Calculated properties

Calculations on MoLi2O4 (C2/c, no. 15) with r²SCAN yield an ion-clamped dielectric constant of 4.00.

With r2SCAN+D4, we obtain for NbOBr2 (C2, no. 5) a ρ of 4.79 g cm⁻³ and an energy above the convex hull of competing phases of -43 meV atom⁻¹.

With HSE06, we obtain for ScSbO3 (R3m, no. 160) a computed direct gap Eg^dir of 4.75 eV and a computed fundamental gap including spin–orbit effects of 4.66 eV.

With r2SCAN+rVV10, we obtain for Mn3Br8 (C2/m) an average volume per atom of 26.9 Å³/atom.

With anisotropic Eliashberg theory in PBEsol, we obtain for FeB-type NiY a superconducting transition temperature from anisotropic Eliashberg theory of 0.5 K.

Calculations on RaZn2As2 (I4/mmm) with r2SCAN+rVV10 yield a conduction-band density of states effective mass of 0.32 m₀, a lightest principal electron mass of 0.18 m₀, a heaviest principal electron mass of 1.13 m₀, a CB to CB+1 separation ΔE at the CBM k-point of 0.94 eV, a hole density-of-states effective mass of 0.45 m₀ and an effective hole mass mh* along the direction of smallest mass of 0.15 m₀.

As measured, Bi2AlSe2BrCl4 (P-1) has a volume of 28.38 Å³/atom (293 K, diffraction). Calculations on Bi2AlSe2BrCl4 (P-1) with r2SCAN+rVV10 yield an average volume per atom of 27.7 Å³/atom.

With r²SCAN, we obtain for InPt2S3 (R-3m, no. 166) a heat of formation of -0.50 eV per atom.

Calculations on CdZnC2O6 (P-3, no. 147) with r²SCAN yield a heat of formation of -1.53 eV per atom.

Calculations on YNiP (P-6m2) with r²SCAN yield a heat of formation of -1.33 eV per atom.

Measurements on SnSe2 (P-3m1) find a formation enthalpy of -124.7 kJ/mol (298 K). With r2SCAN+rVV10, we obtain for SnSe2 (I-42d, no. 122) a heat of formation of -0.38 eV per atom.

Calculations on GaKSe2 (C2/c, no. 15) with r2SCAN+rVV10 (remark: without LO-TO splitting) yield a highest optical phonon frequency at Γ of 287 1/cm.

With r2SCAN, of the electrons alone, at long wavelengths, we obtain for BaLa2S4 (I-42d) a Δn of 0.025 and a real part of the refractive index of 2.568.

Calculations on Mo2TaN (P4/nmm, no. 129) with r²SCAN yield a ρ of 12.21 g cm⁻³, an energy above the convex hull of competing phases of 24 meV atom⁻¹, a cohesive energy of the solid of 6.66 eV per atom and a total DOS at the Fermi energy of 0.26 per eV per atom.

With r2SCAN+rVV10, we obtain for InTlS2 (C2/c, no. 15) a conduction-band density of states effective mass of 0.28 m₀, a lightest principal electron mass of 0.19 m₀, a heaviest principal electron mass of 0.40 m₀, a CB to CB+1 separation ΔE at the CBM k-point of 0.26 eV, a hole density-of-states effective mass of 0.50 m₀ and an effective hole mass mh* along the direction of smallest mass of 0.23 m₀.

With HSE06, we obtain for ScLiSe2 (P3m1, no. 156) a computed energy band gap of 2.39 eV.

With r²SCAN, we obtain for WSe2 (P-6m2, no. 187) an ion-clamped dielectric constant of 10.23.

With r²SCAN, we obtain for Zr2HgN2Se2 (P-3m1, no. 164) a ρ of 7.02 g cm⁻³, an energy above the convex hull of competing phases of 160 meV atom⁻¹ and a cohesive energy of the solid of 5.05 eV per atom.

Calculations on Cu3CsS3 (P-62m, no. 189) with r2SCAN+rVV10 yield a ρ of 3.20 g cm⁻³, a cohesive energy of the solid of 3.64 eV per atom and a total DOS at the Fermi energy of 0.483 per eV per atom.

Calculations on Ga4GeSiS4 (R3m, no. 160) with r2SCAN+D4 yield a computed direct gap Eg^dir of 0.91 eV.

With linear response in r2SCAN, we obtain for In2Ca (P6_3/mmc, no. 194) an electron-phonon coupling constant λ of 0.11.

In experiments on CuRbTeS3 (phase not stated), the band gap is 1.95 eV. Calculations on CuRbTeS3 (P2_1/m, no. 11) with HSE06 yield a computed energy band gap of 2.15 eV.

With PBEsol, we obtain for SrAuAl (P213) an ωln of 9.1 meV and a λ⟨ω²⟩ of 50 meV².

With r2SCAN+rVV10, we obtain for LaHCl (R-3m, no. 166) a heat of formation of -1.69 eV per atom.